Calculated properties

Calculations on Ga4 Ge1 Pb4 S12 (P-421c) with optB86b-vdW yield an average volume per atom of 23.5 Å³/atom. In experiments on it, the volume is 23.43 Å³/atom (293 K, diffraction).
Calculations on antifluorite sodium monosulfide with BLYP yield a c33 of 52.2 GPa, a c44 of 17.2 GPa and a c66 of 17.2 GPa. In experiments on it, the C44 is 21.3 GPa (antifluorite).
Calculations on Mn1 O4 V2 (Fd-3m) with LDA yield a spin moment per Mn atom of 3.53 μB and a spin moment per V atom of 0.43 μB. When it is measured, the ordered moment is 4.2 μB (for Mn, roughly, at 5 K, by neutron diffraction, on a powder) and the ordered moment is 1.3 μB (for V, roughly, at 5 K, by neutron diffraction, on a powder).
Calculations on dodecacalcium hepta-aluminate (Ca12Al14O33) (I-4) with r2SCAN+D4 yield an average volume per atom of 14.4 Å³/atom.
With revPBE+D3, we obtain for SrIn2As2 (P63/mmc) a G (polycrystalline average) of 29.3 GPa, an orientation-averaged Young's modulus of 73.3 GPa, a Poisson's ratio of a randomly oriented polycrystal of 0.248, a c11 of 90.2 GPa, a c12 of 26.9 GPa and a c13 of 28.5 GPa.
Calculations on yttrium dialuminide (YAl2) (Fd-3m) with revPBE+D3 yield a c33 of 196 GPa, a c44 of 66.6 GPa and a c66 of 66.6 GPa.
Calculations on strontium boride (SrB6) (Pm-3m) with revPBE+D3 yield a lattice parameter a of 4.161 Å. As measured, it has a = 4.2 Å (CaB6 type (D21)).
Calculations on α-iron tetraphosphide with optB88-vdW yield a formation energy from the elements of -0.39 eV/atom.